{"compound": "2H-silicon", "system": "shear strain of +1.5% between the [11̄00] and [0001] directions", "measured": "unstrained Si (4-layer polytype, P63/mmc): highest zone-centre phonon = 516 cm⁻¹ (powder, Raman at room temperature)", "method": "DFT (LDA)", "remark": "without LO-TO splitting", "highest Γ-point phonon frequency [cm-1]": 507}
{"compound": "LiRh2NiC", "space_group": "P4/mmm", "method": "DFT-r2SCAN", "remark": "without LO-TO splitting", "highest Γ-point phonon frequency [cm-1]": 596}